Computed values

CoCuAl (space group I4mm, no. 107), +1.5% uniaxial strain along [100]
functional: DFT-PBEsol
volume: 11.6 Å³/atom

BaTa2As2O11 (space group R-3m, no. 166)
functional: DFT-PBEsol
remark: doubtful
hole conductivity effective mass (directional harmonic mean): 1.521 m₀

CO2 (space group P4_2/mnm, no. 136), at 4 GPa
functional: rVV10
remark: without LO-TO splitting
highest phonon wavenumber at q = 0 (without LO–TO splitting): 2284 cm^-1
measured: CO2 (alpha-CO2 (cubic), Pa-3): highest zone-centre phonon 2344 cm⁻¹ (film, 65 K, infrared transmission spectroscopy)

SbAs3Se6 (space group P2_1/m, no. 11), +1.6% uniaxial strain along [100]
functional: HSE06+D3
calculated energy band gap: 0.96 eV